[DFT-PBE] cubic aluminum nitride (F4̄3m, no. 216) (remark: without LO-TO splitting): highest phonon wavenumber at q = 0 (without LO–TO splitting) = 636 cm^-1 [observed: AlN (F-43m): highest zone-centre phonon 646 cm⁻¹ (film, infrared spectroscopic ellipsometry)]
[PBE+D3(BJ)] Li3PS4 (I-42m), -0.75% biaxial strain in the (110) plane (remark: doubtful): average electron effective mass = 1.14 m₀
[LDA+U] Cr2TeO6 (P42/mnm), +0.75% biaxial strain in the (001) plane (remark: not the ground state): magnetic moment per atom = 0.67 μB per atom
[DFT-PBEsol] Nb2SiC (P4/mmm), +2% biaxial strain in the (001) plane: N(E) within ~0.2 eV of EF = 0.550 states/eV per atom, average vF = 5.458 10⁵ m/s, strain energy = 17.11 meV per atom, mean in-plane normal stress in the tension-positive convention = 9.462 GPa